Mg3Y2Mn (P4/mmm) by DFT-r2SCAN (remark: doubtful: it relaxed to a cell whose proportions differ from the given one's by over 8%) → average DOS within approximately ±0.4 eV of the Fermi level 0.739 states/eV per atom, spin polarization near the Fermi level -26.09 %, maximum site-projected spin moment 4.424 μB
Sn3Pb2Si3 (Amm2) by r²SCAN+SOC → average DOS within approximately ±0.4 eV of the Fermi level 0.134 states/eV per atom
Hf3ScTa4Ga4 (I4mm) by DFT-PBEsol → average DOS within approximately ±0.4 eV of the Fermi level 0.763 states/eV per atom, Γ-point frequency of the computational cell's topmost phonon branch 237.8 cm-1, mixing energy relative to ScTaGa and HfTaGa in the P4/nmm structure 12.96 meV per atom
Sn3TeSe8 (R-3m), +2.25% shear strain between [11-20] and [0001] by DFT (LDA) → average DOS within approximately ±0.4 eV of the Fermi level 0.203 states/eV per atom
Y2InGaSe (Cm) by r²SCAN+SOC → average DOS within approximately ±0.4 eV of the Fermi level 0.206 states/eV per atom, mixing energy relative to Y2Ga2Se and Y2In2Se in the R-3m structure 12.71 meV per atom
In2Ga5N4As3 (Cm) by MS0 → average DOS within approximately ±0.4 eV of the Fermi level 0.067 states/eV per atom
Cu3SeS (R3) by DFT-PBEsol → average DOS within approximately ±0.4 eV of the Fermi level 0.687 states/eV per atom, Γ-point frequency of the computational cell's topmost phonon branch 276.9 cm-1, mixing energy relative to Cu3S2 and Cu3Se2 in the R32 structure 3.647 meV per atom
BaCa4Zn (P4/mmm) by optB88-vdW → average DOS within approximately ±0.4 eV of the Fermi level 1.127 states/eV per atom
HfTa2W3C6 (P4/mmm), on the lattice of HfTa2Nb3C6 by DFT-r2SCAN → average DOS within approximately ±0.4 eV of the Fermi level 0.400 states/eV per atom
Au4SnSb (P4mm) by DFT-r2SCAN → average DOS within approximately ±0.4 eV of the Fermi level 0.309 states/eV per atom, Γ-point frequency of the computational cell's topmost phonon branch 152.7 cm-1
IrInO4 (I4_1md) by DFT-HSE06 → average DOS within approximately ±0.4 eV of the Fermi level 0.218 states/eV per atom, polycrystalline shear modulus in the Voigt-Reuss-Hill approximation 72.25 GPa, isotropic Young's modulus in the Voigt–Reuss–Hill (VRH) scheme 195.2 GPa, single-crystal elastic constant C11 411.7 GPa, single-crystal elastic constant C12 44.34 GPa, single-crystal elastic constant C13 166.4 GPa
Ti4SnGeAs2Te4 (I-42m), at 6 GPa by DFT (LDA) → average DOS within approximately ±0.4 eV of the Fermi level 0.518 states/eV per atom
CaCo2Si2 (I4/mmm) by BEEF-vdW → average DOS within approximately ±0.4 eV of the Fermi level 0.539 states/eV per atom, Γ-point frequency of the computational cell's topmost phonon branch 383.7 cm-1
V2Ru (C2/m) by DFT-r2SCAN → average DOS within approximately ±0.4 eV of the Fermi level 0.746 states/eV per atom
HfTi3Mo2Pt2 (I4mm) by DFT-PBEsol → average DOS within approximately ±0.4 eV of the Fermi level 0.690 states/eV per atom, polycrystalline shear modulus in the Voigt-Reuss-Hill approximation 59.59 GPa, isotropic Young's modulus in the Voigt–Reuss–Hill (VRH) scheme 162.3 GPa, Γ-point frequency of the computational cell's topmost phonon branch 299.1 cm-1, mixing energy relative to Hf2MoPt and Ti2MoPt in the P4/mmm structure 17.87 meV per atom, Poisson's ratio (Voigt–Reuss–Hill average) 0.362
IrGa2 (Immm) by DFT-HSE06 → average DOS within approximately ±0.4 eV of the Fermi level 0.360 states/eV per atom, Γ-point frequency of the computational cell's topmost phonon branch 215.9 cm-1
WAlSe3S (Amm2) by DFT-r2SCAN (remark: doubtful: the cells may differ in a second way, such as a distortion that only some of them made, so their differences needn't come from the stated change) → average DOS within approximately ±0.4 eV of the Fermi level 0.340 states/eV per atom
Hf4Si3Ge (Pm) by SCAN → average DOS within approximately ±0.4 eV of the Fermi level 0.258 states/eV per atom
Sr2Mg2CdAgSn4 (C222) by DFT-HSE06 → average DOS within approximately ±0.4 eV of the Fermi level 0.205 states/eV per atom, polycrystalline shear modulus in the Voigt-Reuss-Hill approximation 24.65 GPa, isotropic Young's modulus in the Voigt–Reuss–Hill (VRH) scheme 62.50 GPa, Γ-point frequency of the computational cell's topmost phonon branch 231.4 cm-1, Poisson's ratio (Voigt–Reuss–Hill average) 0.268, aggregate compressional wave velocity V_P 3.740 km/s
ZrSnPt3Se10 (P3m1) by r²SCAN+D3(BJ) → average DOS within approximately ±0.4 eV of the Fermi level 0.135 states/eV per atom
Ba3Sc2ZrO9 (P-3m1), +3% biaxial strain in the (11-20) plane by DFT-HSE06 → average DOS within approximately ±0.4 eV of the Fermi level 0.594 states/eV per atom, strain energy 18.30 meV per atom, mean biaxial stress (tension positive) 6.260 GPa
Pb3W2N6 (I4/mmm), on the lattice of Ca3W2N6 by OFR2 → average DOS within approximately ±0.4 eV of the Fermi level 0.134 states/eV per atom
Ba2P (I4/mmm) by DFT-HSE06 (remark: doubtful) → average DOS within approximately ±0.4 eV of the Fermi level 0.372 states/eV per atom
ZrMoS4 (Pmmn), +3.6% uniaxial strain along [100] by DFT (LDA) → average DOS within approximately ±0.4 eV of the Fermi level 0.627 states/eV per atom
Cd2SnPbBi4 (I-4) by DFT-r2SCAN → average DOS within approximately ±0.4 eV of the Fermi level 0.183 states/eV per atom, Γ-point frequency of the computational cell's topmost phonon branch 145.6 cm-1, mixing energy relative to CdSnBi2 and CdPbBi2 in the I-42d structure -0.344 meV per atom
Ni6Ga4AlIn (I4/mmm) by vdW-DF2 → average DOS within approximately ±0.4 eV of the Fermi level 0.423 states/eV per atom
Ni3Ag (Pmm2) by HISS (remark: doubtful: the cell isn't fully relaxed) → average DOS within approximately ±0.4 eV of the Fermi level 0.262 states/eV per atom, spin polarization near the Fermi level -9.63 %, maximum site-projected spin moment 1.026 μB
face-centered cubic ruthenium metal by DFT-r2SCAN → average DOS within approximately ±0.4 eV of the Fermi level 1.073 states/eV per atom, polycrystalline shear modulus in the Voigt-Reuss-Hill approximation 191.3 GPa, isotropic Young's modulus in the Voigt–Reuss–Hill (VRH) scheme 482.1 GPa, single-crystal elastic constant C11 504.1 GPa, single-crystal elastic constant C12 249.8 GPa, single-crystal elastic constant C44 251.7 GPa [measured: Ru (P63/mmc): shear modulus 168.6 GPa, Young's modulus 414 GPa (static)]
HfZr3Se6Te2 (P3m1) by DFT (LDA) → average DOS within approximately ±0.4 eV of the Fermi level 0.242 states/eV per atom
ZrNiSi (Pnma), on the lattice of ZrPtSi by OFR2 → average DOS within approximately ±0.4 eV of the Fermi level 0.518 states/eV per atom
iron(III) vanadate (F222) by DFT-PBEsol → average DOS within approximately ±0.4 eV of the Fermi level 0.319 states/eV per atom, Γ-point frequency of the computational cell's topmost phonon branch 807.8 cm-1, maximum site-projected spin moment 3.196 μB [measured: FeVO4 (P-1): ordered moment 4.51 μB (for Fe, the largest of three sites, along the ellipse's major axis, at 2 K, by neutron diffraction)]
Mg3Pb4S7 (R-3m), +1.5% uniaxial strain along [0001] by r²SCAN+SOC → average DOS within approximately ±0.4 eV of the Fermi level 0.050 states/eV per atom